Simulation summary

[HSE06@PBE] trigonal Ga2AlAs3 [#156], (11-20) surface plane, 4.0 Å thick layer: ionisation energy = 5.77 eV
[PBEsol] orthorhombic PbSrHfTiO6 [#25], Hf-site Zr (Zr_Hf), on 1 of 4 sublattice sites: cell length a = 5.617 Å, cell parameter along the b axis = 5.640 Å, c = 4.165 Å, mean distance between the dopant and its 6 nearest neighbours = 2.078 Å, ΔV_atom/V_atom = 0.301 %
[HSE06] trigonal CdHgS2 [#156]: calculated band-gap energy = 1.22 eV
[PBEsol] trigonal MgZn2S3 [#156], (11-20) surface plane, 5.8 Å thick layer: ionisation energy = 6.02 eV
[LDA] WMo3Se8 [Pmm2], neutral Se-on-Mo antisite (site 2 of 3), 24-atom cell, from the pure elements (remark: doubtful: it includes the strain energy of another functional's geometry): E_f = 5.08 eV
[r²SCAN+D4] Sb2Se3 [Pnma]: calculated lowest direct band-gap energy E_dir = 1.023 eV [experiment: smallest direct gap = 1.22 eV]
[PBE] NaCl-type lanthanum monosulfide: density of electronic states g(E) within roughly 0.4 eV on either side of the Fermi level = 0.467 states/eV per atom
[PBEsol] In2GaAl2As5 [R3m], (11-20) surface, 4.1 Å film: conduction band minimum below the vacuum level = 3.72 eV
[r2SCAN] tetragonal Pb2MgSeTe2 [#107]: atomic volume = 30.4 A^3/atom
[r2SCAN] cubic cesium iodide (CsI) [#225], (001) surface plane, 11.4 Å thick layer (remark: doubtful: it includes the strain energy of another functional's geometry): γ_surf = 0.08 J m-2
[PBEsol] tetragonal MgZnO2 [#123], (110) surface plane, 10.6 Å thick layer: ionisation energy = 4.56 eV
[PBEsol] trigonal TiCrAlC [#164], (10-10) surface plane, 10.3 Å thick layer (remark: doubtful): workfunction = 3.55 eV
[LDA] molybdenum (Mo), (110) surface plane, 15.7 Å thick layer: workfunction = 4.46 eV [experiment: work function = 4.95 eV ((110) face)]
[PBE] ScPO4 [I-4], (100) surface, 5.7 Å film: conduction band minimum below the vacuum level = 2.99 eV
[rev-vdW-DF2] rhombohedral BiSbSe3 [#160]: E_form = -0.33 eV/atom
[GFN1-xTB (tight binding)] Ge3Si3C2 [R3m]: density of electronic states g(E) within roughly 0.4 eV on either side of the Fermi level = 0.087 states/eV per atom